First-principles data

| Formula | Symmetry | System | Functional | Remark | Result | observed |
|---|---|---|---|---|---|---|
| monoclinic Mo4S3Se4Te | Pm | - | GFN1-xTB (tight binding) | doubtful: it relaxed to a cell whose proportions differ from the given one's by over 8%; without LO-TO splitting | ω_max(Γ) 362 cm⁻¹ | - |
| Ba2CoTl2O6 | Cm | - | r²SCAN | - | max. atomic spin moment m_s 2.510 μ_B | - |
| tetragonal CoCuYBaO5 | P4mm | uniaxial [100] strain of +3%, laterally clamped | PBE | doubtful | spin polarization around the Fermi energy -48.11 % | - |
| α-Sn | - | - | PBE | - | V/N 36.5 A^3/atom | volume 34.19 Å³/atom (diffraction) |
| NiIn3 | Immm | - | PBEsol | - | V/N 20.5 A^3/atom | - |
| trigonal GaBAl2N4 | P3m1 | - | PBEsol | - | density 4.113 g/cc; mean nearest-neighbor separation 1.772 Å; a 3.015 Å; c-axis length 19.54 Å; mean B-site bond distance (CN = 4) 1.739 Å | - |
| Zr4Mo2BN | P-3m1 | - | PBE | - | V/N 16.5 A^3/atom | - |
| monoclinic ordered Ge0.75Si0.25 | Cm | - | LDA | - | V/N 21.2 A^3/atom | - |
| trigonal ordered Mg0.5Zn0.5O | P3m1 | (0001) in-plane biaxial strain of -1% | PBE | - | out-of-plane strain ε_⊥ for the (0001) orientation 0.985 % | - |
| monoclinic AlB3N4 | Pm | - | rev-vdW-DF2 | - | electron effective mass m* 0.67 m0 | - |
| NbCu | P63/mmc | - | LDA | - | ⟨v_F⟩ 2.783 10⁵ m/s | - |
| cubic LaH2 | - | relaxed from I4/mmm | PBEsol | - | V/N 14.6 A^3/atom | volume 15.09 Å³/atom (diffraction) |
| orthorhombic ordered Sn0.5Ge0.5O2 | Cmmm | - | GW (G₀W₀@PBE) | - | calculated lowest direct bandgap 2.149 eV | - |
| Hf3Zr3N4O6 | Cm | - | HSE06@PBE | - | calculated band gap E_g 4.24 eV | - |
| orthorhombic In2TeP | Imma | - | LDA (VWN) | - | calculated band gap E_g 0.00 eV | - |
| tetragonal TaNa4O4 | I4/m | - | SevenNet-0 (machine-learned potential) | - | B_0 41 GPa | - |